Computed values

Q: What does r2SCAN meta-GGA give for AlGaCu2S4 (P-42c, tetragonal)?
A: The net magnetic moment is 0.00 μB per atom.

Q: What does r2SCAN+rVV10 give for Ag2GeBr6 (R-3, rhombohedral)?
A: The formation energy is -0.48 eV per atom.

Q: What does r2SCAN+rVV10 give for Ba3H4Cl (R3, rhombohedral) (remark: the magnetic order is undecided)?
A: The net magnetic moment is 0.11 μB per atom.

Task: estimate the r2SCAN meta-GGA result for MgLu3C (Pm-3m, cubic).
Answer: shear modulus 58 GPa and Young's modulus 140 GPa

When MgSiN2 (Pna21) is measured, the shear modulus is 113 GPa (powder) and the Young's modulus is 281 GPa (powder).
Q: What does DFT (PBE) give for orthorhombic magnesium silicon nitride?
A: The shear modulus is 105 GPa and the Young's modulus is 261 GPa.

Task: estimate the DFT (PBE) result for La2HSe2Cl (Ibam, orthorhombic).
Answer: density 5.61 g/cm³, energy above competing phases 110 meV/atom and cohesive energy 4.67 eV/atom

Task: estimate the DFT (PBE) result for HoPtBi (F-43m).
Answer: volume 25.3 Å³ per atom

Q: What does r2SCAN meta-GGA give for CrMgK2F6 (P4/mmm, tetragonal)?
A: The density is 3.29 g/cm³, the energy above competing phases is 51 meV/atom and the cohesive energy is 4.43 eV/atom.

Q: What does r2SCAN+U give for WAlGdO6 (P312, trigonal) (remark: the magnetic order is undecided)?
A: The net magnetic moment is 0.78 μB per atom.

Task: estimate the r2SCAN+rVV10 result for RbCu2Cl3 (Cmcm).
Answer: formation energy -1.18 eV per atom

Q: What does r2SCAN meta-GGA give for Ca2HgSn (Fm-3m)?
A: The density is 5.93 g/cm³, the energy above competing phases is -56 meV/atom and the cohesive energy is 2.71 eV/atom.

Q: What does r2SCAN+U give for Li2Fe2S2O8F3 (P1, triclinic)?
A: The density is 2.94 g/cm³ and the energy above competing phases is 41 meV/atom.

Task: estimate the r2SCAN+U result for double perovskite OsCrSr2O6 (R-3, rhombohedral).
Answer: computed least direct gap 1.77 eV

Task: estimate the r2SCAN meta-GGA result for SnTcTi2 (Fm-3m, cubic).
Answer: volume 16.6 Å³ per atom

Task: estimate the r2SCAN meta-GGA result for Gd4CN2Se (R-3m, rhombohedral).
Answer: formation energy -1.47 eV per atom

Q: What does r2SCAN+rVV10 give for Mo3W3Rb2Te6 (P-6, hexagonal)?
A: The bulk modulus is 35 GPa.

Q: What does DFT (PBE) give for Cu2SrGeS4 (Ama2, orthorhombic)?
A: The net magnetic moment is 0.00 μB per atom.

Task: estimate the r2SCAN+U+rVV10 result for FePb3As8O24 (C2/m, monoclinic).
Answer: formation energy -1.47 eV per atom

Q: What does PBEsol+DMFT at 600 K give for Mn3Ca4O7 (R3, rhombohedral) (double counting: following, kelvin: 600)?
A: The magnetic ions' share of the states at the poorer edge of the gap by DMFT, taken as 0 if there is no gap or a wide band sets it is 0.0 %.

Task: estimate the DD-RSH-CAM with spin-orbit coupling result for HgRb2SiS4 (I-42m, tetragonal).
Answer: computed band gap 4.09 eV

Q: What does r2SCAN+D4 give for N2S3Br2 (P2_1, monoclinic)?
A: The volume is 23.6 Å³ per atom.

Q: What does r2SCAN+U give for potassium hexafluorovanadate(V) (Fm-3m, cubic)?
A: The density is 1.95 g/cm³.

Task: estimate the r2SCAN meta-GGA result for SnIrLaGe2 (I4mm, tetragonal).
Answer: density 9.09 g/cm³, cohesive energy 5.09 eV/atom and states at Fermi level 0.33 per eV per atom

Task: estimate the r2SCAN meta-GGA result for TaRuRb2O6 (Fm-3m, cubic).
Answer: formation energy -2.05 eV per atom

As measured, CoF3 (rhombohedral VF3 type, R-3c) has an ordered moment of 4.4 μB (for Co, neutron diffraction).
Task: estimate the r2SCAN+U result for cobaltic fluoride (C222_1, orthorhombic).
Answer: largest atomic moment 3.11 μB, magnetisation 0.00 T and lead of parallel spins over the best other order -110 meV per magnetic atom

Q: What does r2SCAN meta-GGA give for Th2UO6 (P-3m1)?
A: The largest atomic moment is 1.72 μB, the magnetisation is 0.18 T and the lead of parallel spins over the best other order is 4 meV per magnetic atom.

Q: What does DFT (PBE) give for Au5CsSe3 (P-3m1, trigonal)?
A: The formation energy is -0.30 eV per atom.

Task: estimate the r2SCAN meta-GGA result for tetragonal double perovskite barium yttrium tantalate.
Answer: formation energy -3.48 eV per atom

Q: What does r2SCAN meta-GGA give for CoFeLu (P4_122, tetragonal)?
A: The formation energy is -0.19 eV per atom.

Q: What does a test of r2SCAN's magnetic order (no splitting calculated) give for Fe2SrOS2 (Pmmn, orthorhombic)?
A: The mean altermagnetic splitting in HSE06 is 0.000 eV.

Experiment gives GaAs (F-43m) a band gap of 1.43 eV (zincblende).
Task: estimate the DFT (PBE) result for zinc-blende gallium monoarsenide (F-43m, cubic).
Answer: computed band gap 0.17 eV

Task: estimate the DFT (PBEsol) result for AlIn2NaF6 (Fm-3m, cubic).
Answer: Debye mean of the sound speeds 1.89 km/s, highest sound speed in any direction 4.08 km/s, lowest sound speed in any direction 1.46 km/s, acoustic impedance of a polycrystal 17.6 MRayl and least lattice thermal conductivity at 300 K by Cahill's model 0.64 W/(m K)